Calculated properties

Q: What does DFT-PBE give for rhombohedral ordered Sr₀.₅Ca₀.₅F₂ (#166)?
A: The ΔH_f is -3.92 eV per atom.

Task: estimate the DFT (LDA) result for orthorhombic PbSiC₂ (#25) (at a pressure of 2 GPa).
Answer: average volume per atom 14.4 A^3/atom

Q: What does r²SCAN+D3(BJ) give for CdZnTe2 (P3m1)?
A: The computed band gap is 1.35 eV.

Q: What does PET-OMat-S (machine-learned potential) give for zincblende tin monocarbide (#216)?
A: The Voigt–Reuss–Hill shear modulus is 87.62 GPa, the Young's modulus E in the Hill approximation is 211.0 GPa, the single-crystal elastic constant C11 is 198.3 GPa, the single-crystal elastic constant C12 is 78.99 GPa, the single-crystal elastic constant C44 is 113.4 GPa and the Poisson's ratio (Voigt–Reuss–Hill average) is 0.204.

Task: estimate the PET-OMAD-S+D3(BJ) (machine-learned potential) result for cubic cesium hexaiodostannate(IV) (#225).
Answer: lowest zone-centre optic mode frequency (negative when imaginary) 14.72 cm⁻¹

Task: estimate the GFN1-xTB (tight binding) result for trigonal ordered MoS₀.₅Se₁.₅ (#156) (remark: doubtful: it relaxed to a cell whose proportions differ from the given one's by over 8%).
Answer: electron effective mass 0.90 m0

Task: estimate the MACE-MPA-0 (machine-learned potential) result for orthorhombic ordered Rb₀.₅Li₀.₅TaO₃ (#38).
Answer: ΔH_f -2.75 eV per atom

Task: estimate the DFT-PBEsol result for K2NaAsCl6 (Fm-3m) (at 2 GPa).
Answer: electron effective mass 0.50 m0

Task: estimate the PET-MAD-S 1.6 (machine-learned potential) result for orthorhombic ordered TlGaSe₀.₅Te₁.₅ (#42).
Answer: average volume per atom 30.6 A^3/atom

Q: What does DFT-PBEsol give for rhombohedral LaNd₃Zr₄O₁₄ (#166) (under biaxial strain of -1.5% in the (11-20) plane)?
A: The length of lattice vector c is 18.18 Å, the ρ_calc is 6.527 g/cm3, the mean NN distance is 2.130 Å, the shortest O–neighbor distance in the first coordination shell is 2.065 Å, the first-shell O bond distance (max.) is 2.331 Å and the lattice strain Δd/d_0 of the (11-20) planes is 1.221 %.

Task: estimate the DFT-PBE result for rock-salt RbH (Fm-3m).
Answer: incompressibility 11 GPa
In experiments on it, the bulk modulus is 10 GPa (powder, high-pressure X-ray diffraction).

Task: estimate the DFT-r2SCAN result for rhombohedral InAlO₃ (#160).
Answer: ΔH_f -2.19 eV per atom

Task: estimate the DFT-PBEsol result for anti-Ruddlesden-Popper Ca₄Sb₂O (#139) (under biaxial strain of +0.8% in the (001) plane).
Answer: lattice strain Δd/d_0 of the (001) planes -0.471 %

Q: What does CHGNet 0.3.0 (machine-learned potential) give for rhombohedral InGaO₃ (#155) (under biaxial strain of -1.5% in the (10-10) plane)?
A: The strain energy E_s is 3.209 meV per atom and the ⟨σ_∥⟩ (tension positive) is -2.975 GPa.

Task: estimate the DFT-PBE result for HfC (P63/mmc).
Answer: average volume per atom 15.0 A^3/atom

Q: What does DFT-PBEsol give for hexagonal strontium digallide (#191) (under uniaxial strain of -0.8% in the [1-100] direction)?
A: The mean transverse strain ε_trans is 0.156 %.

Q: What does SCAN give for BaMg2P2 (P-3m1) (+2.4% biaxial strain in the (10-10) plane)?
A: The computed E_g (direct) is 2.003 eV.

Task: estimate the DFT-PBE result for rhombohedral Li₂ZrTeO₆ (#146) (under biaxial strain of +0.8% in the (0001) plane).
Answer: electron effective mass 0.77 m0

Task: estimate the DFT-PBEsol result for ilmenite-type lithium metaniobate (remark: doubtful: it includes the strain energy of another functional's geometry).
Answer: relative total energy (R-3c phase taken as zero) -5.15 meV per atom

Q: What does DFT-r2SCAN give for trigonal ScTa (#164)?
A: The ρ_calc is 9.097 g/cm3, the mean NN distance is 3.013 Å, the a-axis length is 3.054 Å, the length of lattice vector c is 10.21 Å and the average distance from the Sc site to its 12 nearest neighbors is 3.118 Å.

Task: estimate the AM05 result for Al5NP3As (Imm2).
Answer: electron effective mass 0.27 m0

Q: What does PET-OMat-S (machine-learned potential) give for tetragonal SrNi₂As₂ (#129)?
A: The ΔH_f is -0.65 eV per atom.

Task: estimate the optB88-vdW result for orthorhombic CoNiCu (#42).
Answer: mean density of states in a window of roughly ±0.2 eV centred on E_F 1.287 states/eV per atom, ⟨v_F⟩ 2.514 10⁵ m/s, spin polarization P close to the Fermi level -72.51 % and highest spin magnetic moment among all atomic sites 1.666 Bohr magnetons

Task: estimate the GFN1-xTB (tight binding) result for orthorhombic ordered W₀.₇₅Mo₀.₂₅SSe (#25) (at a pressure of 1 GPa) (remark: doubtful: it relaxed to a cell whose proportions differ from the given one's by over 8%).
Answer: computed band gap 0.91 eV